Simulation summary

monoclinic ordered MoSe1.25Te0.75 (Pm, No. 6), -1% biaxial strain parallel to (001) / PBE+D3(BJ) / cell volume per atom: 21.2 Å³/atom
cubic W3Pt (Pm-3m, No. 221) / LDA / cell volume per atom: 15.1 Å³/atom
hexagonal TiVMo2N4 (P-6m2, No. 187) / PET-MAD-S 1.6 (machine-learned potential) / cell volume per atom: 9.5 Å³/atom
cubic CdO (Fm-3m, No. 225), pressure: 4 GPa / LDA / cell volume per atom: 12.1 Å³/atom [experiment: CdO (Fm-3m) at ambient pressure: volume 12.94 Å³/atom (diffraction)]
MnMoH (P3m1) / PBEsol / cell volume per atom: 9.3 Å³/atom
tetragonal ordered Ba0.5Ca0.5HfO3 (P4/mmm, No. 123), pressure: 5 GPa / LDA / cell volume per atom: 13.2 Å³/atom
anti-Ruddlesden-Popper Ca4Sb2O (I4/mmm), -2% biaxial strain in the (001) plane / PBE+D4 / cell volume per atom: 24.7 Å³/atom [experiment: unstrained Ca4Sb2O (I4/mmm): volume 25.53 Å³/atom (diffraction)]
Re2WMoTe8 (Pm), at 3 GPa / r2SCAN+rVV10 / cell volume per atom: 24.3 Å³/atom